layered perovskite Sr2MoO4 [I4/mmm], +1.2% uniaxial strain along [100]; PET-OMat-S (machine-learned potential); energy relative to the unstrained cell 0.088 meV/atom; uniaxial stress, positive in tension 0.276 GPa
half-Heusler HfPtGe; GGA-PBE; density 12.61 g/cm³; mean distance to the nearest neighbour 2.672 Å; lattice constant a 6.171 Å; mean distance from the Hf site to its 4 nearest neighbours 2.672 Å
ferroelectric LiNbO3 [R3c], +2% uniaxial strain along [11-20]; GGA-PBEsol; energy relative to the unstrained cell 1.946 meV/atom; uniaxial stress, positive in tension 3.298 GPa
Re1 S3 Se1 Ti1 [P3m1], P = 6 GPa; PBE+D3(BJ); density of states within about 0.2 eV of the Fermi level 0.741 states/eV per atom
Hg2 S2 Se1 Zn1 [I-4m2]; PET-OMAD-S (machine-learned potential); volume 24 Å³/atom
Ti2TaNb2N5 [C2/m], +1% biaxial strain in the (010) plane; GGA-PBEsol; density of states within about 0.2 eV of the Fermi level 0.420 states/eV per atom; energy relative to the unstrained cell 3.535 meV/atom; mean in-plane stress, positive in tension 5.727 GPa
pyrochlore-type La2Zr2O7, uniaxially strained by -2.4% along [001]; GGA-PBEsol; hole mass (harmonic mean over directions) 0.798 m_e; energy relative to the unstrained cell 5.619 meV/atom; uniaxial stress, positive in tension -5.084 GPa
GeOSe [P213]; GGA-PBEsol (remark: without LO-TO splitting); highest zone-center phonon frequency 414 cm-1
O2 Te1 Y2 [I4/mmm]; GGA-PBE; density 5.776 g/cm³; mean distance to the nearest neighbour 2.489 Å; lattice constant a 3.938 Å; lattice constant c 12.51 Å; mean distance from the Y site to its 4 nearest neighbours 2.248 Å
Al1 Ga3 In4 N8 [P3m1]; r²SCAN; volume 13 Å³/atom
Hg2 S1 Te2 Zn1 [P3m1]; PET-OMat-S (machine-learned potential); elastic constant C44 13.79 GPa; Poisson's ratio (Hill average) 0.369; longitudinal speed of sound in a polycrystal 2.822 km/s; transverse speed of sound in a polycrystal 1.287 km/s; elastic Debye temperature 137.2 K
Ba1 O3 Ti1 [C222_1], biaxial ε_∥ = +0.8%, (001) plane; GGA-PBEsol; volume 13 Å³/atom; vs experiment: unstrained Ba1 O3 Ti1 (R3m): volume = 12.84 Å³/atom (diffraction)
Au1 Cs1 Cu1 I3 [Ama2]; GGA-PBE; mean electron effective mass 0.33 m_e
Ga3AlP4 [Cm], -2% biaxial strain in the (010) plane; GGA-PBEsol; mean electron effective mass 0.37 m_e
Al1 Ga1 In2 S6 [R3]; MACE-MPA-0 (machine-learned potential) (remark: without LO-TO splitting); highest zone-center phonon frequency 331 cm-1
Cd1 F3 Rb1 [Pm-3m], (110)-plane biaxial strain: -2.25%, cell clamped out of plane; r²SCAN (remark: doubtful); hole mass (harmonic mean over directions) 0.990 m_e
Ni1 Te4 Ti1 [P2/m]; GGA-PBEsol; volume 24 Å³/atom
bcc Fe [Im-3m], +2.25% uniaxial strain along [110]; SCAN (remark: doubtful: it includes the strain energy of another functional's geometry); energy relative to the unstrained cell -2.788 meV/atom
Hg2 Mg3 S4 Se1 [R3m]; r²SCAN (remark: doubtful: it includes the strain energy of another functional's geometry); formation energy -1.0 eV/atom
Ga1 In1 O3 [R-3], uniaxially strained by -0.5% along [1-100]; GGA-PBEsol; energy relative to the unstrained cell 0.211 meV/atom; uniaxial stress, positive in tension -1.052 GPa
ZnMn2S4 [Fd-3m]; GGA-PBEsol; density of states within about 0.4 eV of the Fermi level 0.587 states/eV per atom; spin polarisation near the Fermi level -68.66 %; largest spin moment on one atom 2.027 μB
ordered Si0.75Ge0.25O2 [R-3], biaxial ε_∥ = +3%, (0001) plane; rev-vdW-DF2; mean electron effective mass 0.35 m_e
KV4Mn3O12 [P1]; PBE+U; largest spin moment on one atom 4.510 μB
ordered Hf0.6Zr0.4C [R-3m], uniaxially strained by -1% along [0001]; PET-OMat-S (machine-learned potential); energy relative to the unstrained cell 1.465 meV/atom; uniaxial stress, positive in tension -3.693 GPa
L10 CoPd, biaxial ε_∥ = -1%, (001) plane; GGA-PBEsol; strain normal to the (001) plane 1.074 %
S [P3121]; GGA-PBE (remark: doubtful); lattice constant a 5.031 Å
Co3 Ge1 Hf3 Si2 [P-62m]; SevenNet-0 (machine-learned potential); volume 15 Å³/atom
Ba3 O9 Ta1 Ti2 [P4/mmm]; MACE-MPA-0 (machine-learned potential); volume 14 Å³/atom
Ba2 La1 O6 Sb1 [Fm-3m]; PBE0; calculated band gap 6.2 eV
Pd1 Pt1 Si1 [P6_3/mmc]; SevenNet-l3i5 (machine-learned potential); lowest optical phonon at the zone centre (negative if imaginary) -151.7 cm⁻¹
CaIrO3-type NaCoF3; HSE06; largest spin moment on one atom 2.771 μB; vs experiment: NaCoF3 (Pnma): ordered moment = 3.4 μB (for Co, 4.2 K)
ZnMn2O4 [I41/amd], +2.4% uniaxial strain along [001]; GGA-PBEsol (remark: not the ground state); volume 11 Å³/atom; vs experiment: unstrained ZnMn2O4 (I41/amd): volume = 10.80 Å³/atom (diffraction)